Calculated properties

When hexagonal tungsten bronze-type aluminium trifluoride is calculated with r2SCAN, the compression modulus is 50 GPa. Experiment gives AlF3 (R-3c) a bulk modulus of 53.06 GPa (powder, 295 K, diamond-anvil X-ray diffraction).
We ran r2SCAN on NbRe5N3 in P63mc and found that its compression modulus is 396 GPa.
We ran r2SCAN on tetragonal Ag16Al7B8GdO32 in I-4, tetragonal and found that its compression modulus is 149 GPa.
We ran r2SCAN+rVV10 on monoclinic CsS7W3 in C2, monoclinic and found that its compression modulus is 36 GPa.
When tetragonal Au2Si2Th in I4/mmm, tetragonal is calculated with r2SCAN, the compression modulus is 137 GPa.
We ran r2SCAN on TaNiGe in Pnma and found that its compression modulus is 218 GPa.
When Au6In5GeSe12 in P1 is calculated with r2SCAN, the compression modulus is 21 GPa.
We ran r2SCAN on orthorhombic CCo5Ga2 in Cmmm, orthorhombic and found that its compression modulus is 181 GPa.
We ran r2SCAN on Sr4Ti3GeO12 in P4/m and found that its compression modulus is 188 GPa.
When monoclinic CuLiNaPtSn2 in P21/c, monoclinic is calculated with r2SCAN, the compression modulus is 58 GPa.
When CaLaN3 in I41md is calculated with r2SCAN, the compression modulus is 107 GPa.
When tetragonal Ni2PtTi in P4/mmm, tetragonal is calculated with r2SCAN, the compression modulus is 228 GPa.
We ran r2SCAN on orthorhombic Cd18N19Zr36 in Amm2, orthorhombic and found that its compression modulus is 134 GPa.
We ran r2SCAN on PmAlO3 in R-3c and found that its compression modulus is 209 GPa.
We ran r2SCAN+rVV10 on monoclinic BaH3LaO in P21/m, monoclinic and found that its compression modulus is 49 GPa.
When tetragonal Bi2Pd5Y in I4/mmm, tetragonal is calculated with r2SCAN, the compression modulus is 49 GPa.
We ran r2SCAN on orthorhombic Ir3O14Pb4Pt in Pmna, orthorhombic and found that its compression modulus is 175 GPa.
We ran r2SCAN+rVV10 on MgHgTe2 in R3m and found that its compression modulus is 41 GPa.
When MoMnCo2 in Fm-3m is calculated with r2SCAN, the compression modulus is 210 GPa.
When rhombohedral Pt2Te3 in R-3c, rhombohedral is calculated with r2SCAN, the compression modulus is 100 GPa.
When triclinic GeO47Zr24 in P1, triclinic is calculated with r2SCAN, the compression modulus is 190 GPa.
We ran r2SCAN on rhombohedral Gd2Ir3Si in R-3m, rhombohedral and found that its compression modulus is 184 GPa.
We ran r2SCAN on tetragonal O6PbRb2Ti2 in I4/mmm, tetragonal and found that its compression modulus is 79 GPa.
When cubic Ga2Ir in Fm-3m, cubic is calculated with r2SCAN, the compression modulus is 153 GPa.
When triclinic potassium trithiostannate in P-1, triclinic is calculated with PBEsol, the compression modulus is 16 GPa.
We ran r2SCAN on rhombohedral AsHfRbS in R3m, rhombohedral and found that its compression modulus is 52 GPa.
When LiRuAl2 in Fm-3m is calculated with PBEsol, the compression modulus is 131 GPa.
We ran r2SCAN on tetragonal zinc metaborate in I-42d, tetragonal and found that its compression modulus is 179 GPa.
When rhombohedral Cs3Pd2 in R-3, rhombohedral is calculated with r2SCAN, the compression modulus is 6 GPa.
We ran r2SCAN+rVV10 on Na3ScCl6 in P63/mcm and found that its compression modulus is 20 GPa.
We ran r2SCAN on tetragonal HfPd3 in I4/mmm, tetragonal and found that its compression modulus is 190 GPa.
We ran r2SCAN+rVV10 on monoclinic Se6Sn5 in C2/m, monoclinic and found that its compression modulus is 45 GPa.